First-principles data

With HSE06 with spin-orbit coupling, we obtain for Hg2PoSe [I-42d] an E_inv (HSE06, negative for inverted bands) of -1.50 eV.
With r2SCAN+rVV10, we obtain for SbBO6Te [P31c] a mass density of 5.29 g/cm³, an energy relative to competing phases of 21 meV/atom and an atomisation energy per atom of 4.86 eV atom⁻¹.
With r2SCAN, we obtain for Au3Ir2La [P6/mmm] a heat of formation of -0.18 eV atom⁻¹.
Calculations on OsRuReB6 [P-3m1] with r2SCAN yield a total magnetic moment per atom of 0.00 Bohr magnetons per atom.
In the lab, CdP2 (P43212) shows a band gap of 2.02 eV (single crystal, 293 K). In the lab, CdP2 (tetragonal) shows a density of 4.19 g/cm³. Calculations on CdP2 [I4122] with HSE06 yield a calculated minimum direct energy gap of 2.18 eV, a mass density of 4.30 g/cm³ and an energy relative to competing phases of 26 meV/atom.
Calculations on Ag4AsPS6 [Cm] with at 0 K, r2SCAN yield a largest linear electro-optic coefficient at constant strain of 8.24 pm/V, a maximum n³r (clamped) of 186.2 pm/V and a n³r^S/ε in the optimum orientation (ε ∥ applied field) of 13.90 pm/V.
Calculations on NbTi3C3N [Pm-3m] with r2SCAN yield a calculated energy band gap of 0.00 eV.
With r2SCAN+U, we obtain for WTiO5 [P4/n] a heat of formation of -2.58 eV atom⁻¹.
With r2SCAN+rVV10, we obtain for the (210) surface of Ga4Te3Se3 [P1] (remark: may be polar) a γ_surf of 0.50 J/m2.
Calculations on GaCu32Li16Ge3Si12 [Fmmm] with r2SCAN yield a modulus of rigidity of 60 GPa and a modulus of elasticity of 153 GPa.
As measured, TiO2 (rutile, P42/mnm) has a formation enthalpy of -944 kJ/mol (298 K). With r2SCAN, we obtain for baddeleyite-type titania a heat of formation of -3.29 eV atom⁻¹.
Calculations on copper antimony ditelluride [C2/m] with perturbation theory (r2SCAN) yield an ion-clamped dielectric constant passed to AMSET of 28.6.
With r2SCAN, Reuss's bound at 300 K, we obtain for TaFeCo4 [P3m1] a r2SCAN Reuss-averaged bulk modulus at room temperature of 197.6 GPa.
Calculations on RbTlCdTe3 [Cc] with HSE06 yield a calculated energy band gap of 1.35 eV.
With HSE06, we obtain for GeSb4SiO13B2 [P1] a high-frequency relative permittivity of 2.38, a lowest optical phonon frequency at Γ of 23 cm⁻¹ and an ω_max(Γ) with LO–TO splitting of 1432 cm⁻¹.
Calculations on a scandium borate(010) slab [C2/c] with r2SCAN yield a γ_surf of 0.90 J/m2.
With r2SCAN, we obtain for Sb2SiO5 [Cmc21] a heat of formation of -1.95 eV atom⁻¹.
With r2SCAN, we obtain for InIrTaLi [F-43m] a cell volume per atom of 15.8 Å³/atom.
Calculations on a ZnP2N4(01-12) slab [R-3] with r2SCAN yield a γ_surf of 2.23 J/m2.
With r2SCAN, we obtain for In2ZnCo [P42/mnm] a K_0 of 93 GPa.
With r2SCAN, we obtain for the (041) surface of Pt5Si3 [Pbam] an E_vac − E_F of 5.11 eV.
With r2SCAN, we obtain for a TaBeYO5(11-2) slab [C2/c] (remark: perhaps lowered by a distortion) a γ_surf of 0.89 J/m2.
With r2SCAN+rVV10, we obtain for a PtLiSe(311) slab [F-43m] a γ_surf of 0.14 J/m2.
Calculations on HgCd2SeS2 [Cmc21] with AMSET without the carriers' screening of phonons (r2SCAN's bands fitted to HSE06's, with spin-orbit coupling) yield a p-type carrier mobility at 600 K computed with AMSET of 5 cm² V⁻¹ s⁻¹, an AMSET-calculated p-type power factor maximized over carrier concentration at 600 K of 8.1 μW/(cm K²), a thermoelectric power from AMSET for 10¹⁹ holes/cm³ at 600 K of 440 μV K⁻¹, a peak p-type ZT at 600 K with an assumed lattice thermal conductivity of 0.32, an AMSET hole mobility along the second-best axis at 600 K of 6 cm² V⁻¹ s⁻¹ and an intrinsic hole–polar-phonon scattering rate at 600 K of 268.2 per ps.
With r2SCAN, we obtain for an AlBe4Pt(10-11) slab [R-3m] a γ_surf of 1.89 J/m2.
Experiment gives SnS (α, orthorhombic) a smallest direct gap of 1.3 eV. Calculations on tin(II) sulfide [R3m] with HSE06 yield a calculated minimum direct energy gap of 0.28 eV.
Calculations on Bi2Mg2Ca [P-3m1] with r2SCAN yield a heat of formation of -0.70 eV atom⁻¹.
Calculations on Sc5GeS4 [I4/m] with isotropic Eliashberg theory in r2SCAN yield an isotropic Eliashberg T_c (r2SCAN, SOC-corrected where applicable) of 0.4 K.
With r2SCAN, we obtain for a Mo6PbO12(10-10) slab [R-3] a γ_surf of 1.34 J/m2.
Calculations on AlSbO4 [I41md] (temperature: 300) with r2SCAN yield a lattice contribution to the c-axis thermal conductivity at room temperature from Boltzmann transport theory at the r2SCAN level of 31.20 W/(m K).
Calculations on AlZnAg6Ru6Ge2Si2 [P4mm] with PBEsol yield a total magnetic moment per atom of 0.00 Bohr magnetons per atom.
Calculations on Mg10Sc3N2 [R-3m] (spin-orbit: if heavy) with r2SCAN yield a phonon-limited resistivity at room temperature along the most conductive direction (r2SCAN, with any spin-orbit correction) of 10.22 μΩ-cm, a ratio of worst-direction to best-direction resistivity in r2SCAN, after any SOC correction of 10.64, a r2SCAN Ziman electron-phonon resistivity at 77 K, SOC-corrected where applicable of 1.41 μΩ-cm, a (1/ρ)(dρ/dT) of the phonon-limited resistivity at room temperature in r2SCAN with any SOC correction of 0.406 % per K, a Drude momentum relaxation time of electrons at room temperature in r2SCAN, with any spin-orbit coupling correction included of 20.5 fs and a plasma frequency (r2SCAN, with any SOC correction) of 4.04 eV.